KPb2Cl5 in P21/c / GGA-PBE (remark: it relaxed far from the starting structure) / V/N: 29.3 Å³/atom; vs measured: volume 27.44 Å³/atom (diffraction)
Na2MnGe2Se6 in I4/mcm, no. 140 / PBE0 / V/N: 28.2 Å³/atom; vs measured: volume 26.19 Å³/atom (153 K, diffraction)
HfAu in P4/nmm, no. 129 / GGA-PBEsol / V/N: 18.8 Å³/atom
NbF5 in C2/m, no. 12 / LDA / V/N: 12.8 Å³/atom; vs measured: volume 14.72 Å³/atom (diffraction)
omeiite (OsAs2) in Pnnm, no. 58 / PBE+D3 / V/N: 16.9 Å³/atom; vs measured: volume 16.82 Å³/atom (diffraction)
Bi-I / AM05 / V/N: 34.7 Å³/atom; vs measured: volume 35.07 Å³/atom (78 K, diffraction)
Zr5Ge3 in P63/mcm, no. 193 / GGA-PBEsol / V/N: 19.3 Å³/atom
TiB in Pnma, no. 62 / LDA / V/N: 10.2 Å³/atom; vs measured: volume 10.67 Å³/atom (diffraction)
monoclinic NaSbS2 / RPBE / V/N: 27.1 Å³/atom; vs measured: NaSbS2 (P-1): volume 23.95 Å³/atom (diffraction)
tetragonal ADA (NH6AsO4) / revPBE+D3 / V/N: 9.4 Å³/atom; vs measured: volume 9.53 Å³/atom (diffraction)
tetragonal TlS in I4/mcm / B3LYP / V/N: 29.8 Å³/atom; vs measured: volume 25.76 Å³/atom (diffraction)
EuIn2As2 in P63/mmc, no. 194 / HSE / V/N: 28.1 Å³/atom; vs measured: volume 27.42 Å³/atom (90 K, diffraction)
body-centered cubic Mo / vdW-DF2 / V/N: 16.8 Å³/atom; vs measured: volume 15.59 Å³/atom (diffraction)
RhSb3 in Im-3 / PBE+D3 / V/N: 24.9 Å³/atom; vs measured: volume 24.59 Å³/atom (diffraction)
orthorhombic LiBH4 / GGA-PBE / V/N: 8.9 Å³/atom
YbIn3 in Pm-3m, no. 221 / r²SCAN / V/N: 24.4 Å³/atom; vs measured: volume 24.51 Å³/atom (diffraction)